First-principles data

Crystal & Symmetry & Case & Theory & Atomic volume [Å^3/atom] & experiment \\
\hline
zinc-blende CdS & F$\bar{4}$3m & +1% biaxial strain in the (111) plane & MACE-MPA-0 (machine-learned potential) & 26.6 & unstrained CdS (F-43m): volume 24.81 Å³/atom (diffraction) \\
B1 NaCl & - & at 4 GPa & PBE & 20.4 & NaCl (Fm-3m) at ambient pressure: volume 21.99 Å³/atom (293 K, diffraction) \\
CdO & Fm-3m & at 2 GPa & r²SCAN & 13.0 & CdO (Fm-3m) at ambient pressure: volume 12.94 Å³/atom (diffraction) \\
zinc-blende ZnS & F-43m & - & PBEsol & 19.2 & volume 19.78 Å³/atom (diffraction) \\
rock-salt ScSb & Fm-3m & - & LDA & 23.7 & volume 25.05 Å³/atom (diffraction) \\
zirconium tantalum carbide (ZrTa$_2$C$_3$) & P$\bar{3}$m1 & - & r²SCAN & 11.7 & - \\
ordered K$_{0.5}$Na$_{0.5}$F & P4/mmm & - & PET-MAD-S 1.6 (machine-learned potential) & 16.2 & - \\
YCd intermetallic & Pm$\bar{3}$m & - & r2SCAN+rVV10 & 25.7 & volume 25.72 Å³/atom (diffraction) \\
zinc-blende BeS & F$\bar{4}$3m & - & r²SCAN & 14.5 & - \\
SrBaNBr & P2/m & - & LDA & 25.5 & - \\
lanthanum ruthenium silicide (LaRu$_2$Si$_2$) & I4/mmm & - & PBE & 18.0 & - \\
TaNi$_2$ intermetallic & I4/mmm & +1% uniaxial strain along [110] & PET-MAD-S 1.6 (machine-learned potential) & 13.0 & unstrained TaNi2 (I4/mmm): volume 13.11 Å³/atom (diffraction) \\
lithium rhodium oxide (LiRhO$_2$) & R$\bar{3}$m & - & PBE & 12.1 & - \\
ε-TaN & P$\bar{6}$2m & - & PBEsol & 11.2 & volume 11.34 Å³/atom (diffraction) \\
wurtzite AlN & P63mc & +2% biaxial strain in the (0001) plane & LDA & 10.4 & unstrained AlN (P63mc): volume 10.43 Å³/atom (diffraction) \\
molybdenum titanium carbide (MoTiC$_2$) & P$\bar{3}$m1 & - & PBEsol & 10.4 & - \\